| formula | symmetry | system | functional | remark | atomic volume [Å^3/atom] | observed |
|---|---|---|---|---|---|---|
| Pb3TiZr2O9 | Cmmm, no. 65 | under an applied pressure of 6 GPa | r2SCAN+rVV10 | - | 13.1 | - |
| In2TlGaTe4 | I222, no. 23 | (100)-plane biaxial strain: -2.4% | PET-OMat-S (machine-learned potential) | - | 32.0 | - |
| rutile SnO2 | - | (001)-plane biaxial strain: +1% | rigid-ion Morse (force field) | - | 12.1 | unstrained SnO2 (P42/mnm): volume = 11.92 Å³/atom (diffraction) |
| VGa2 | P6222, no. 180 | - | DFT (PBEsol) | - | 14.6 | - |
| CsPbBr2Cl | P4/mmm | +2% biaxial strain in the (110) plane | PET-MAD-S 1.6 (machine-learned potential) | - | 40.9 | - |
| alpha-Ge | - | - | MS2 | - | 22.6 | volume = 22.64 Å³/atom (298 K, diffraction) |
| La2YTaO7 | Cmmm | - | DFT (PBEsol) | - | 14.4 | - |
| MgInAlO4 | R3m | - | r2SCAN+D3(BJ) | - | 11.0 | - |
| InGa4Sb5 | R3m | -1.5% uniaxial strain along [0001] | DFT (PBEsol) | - | 29.6 | - |
| TiTaNbC3 | P-3m1, no. 164 | P-3m1 ordered phase, 33% dissimilar pairs | optB88-vdW | - | 10.9 | - |
| ordered TiGa0.25Al0.75 | Cmmm, no. 65 | - | DFT (PBEsol) | - | 15.6 | - |
| Mn2NCl | R-3m, no. 166 | - | DFT (PBEsol) | not the ground state | 11.8 | - |
| Li4TaRh3O8 | R-3m, no. 166 | - | PET-OMat-S (machine-learned potential) | - | 10.0 | - |
| wurtzite CuCl | - | (0001)-plane biaxial strain: -1% | GFN1-xTB (tight binding) | - | 20.7 | unstrained CuCl (P63mc): volume = 21.25 Å³/atom (diffraction) |
| GdPd | Cmcm, no. 63 | -1.5% strain applied along the [010] axis | DFT (PBEsol) | - | 22.0 | unstrained GdPd (Cmcm): volume = 22.41 Å³/atom (diffraction) |
| Y3ScO6 | R3, no. 146 | (10-10)-plane biaxial strain: -0.5% | PET-OMAD-S (machine-learned potential) | - | 13.4 | - |
| ordered Ga0.875Al0.125As | Cm, no. 8 | - | DFT (PBE) | - | 23.9 | - |
| Hf3W3Zr2C4 | P3m1 | +3.6% biaxial strain in the (0001) plane | PET-MAD-S 1.6 (machine-learned potential) | - | 15.6 | - |
| GeZrO4 | P-4m2 | - | LDA+U | - | 10.2 | GeZrO4 (I41/a): volume = 10.41 Å³/atom (diffraction) |
| ordered Si0.5Ge0.5 | P3m1, no. 156 | under an applied pressure of 1 GPa | MACE-MPA-0 (machine-learned potential) | - | 21.5 | - |
| ScAu2 | I4/mmm, no. 139 | - | DFT (PBE) | - | 18.7 | - |
| MgI2 | R-3m | -2.4% biaxial strain in the (0001) plane | PBE+D4 | - | 32.6 | unstrained MgI2 (P-3m1): volume = 34.18 Å³/atom (150 K, diffraction) |
| BaSrPb2O6 | P4/mmm, no. 123 | - | SevenNet-l3i5 (machine-learned potential) | - | 16.2 | - |
| ordered SnS1.25Se0.75 | Cm, no. 8 | - | MACE-MPA-0+D3(BJ) (machine-learned potential) | - | 23.4 | - |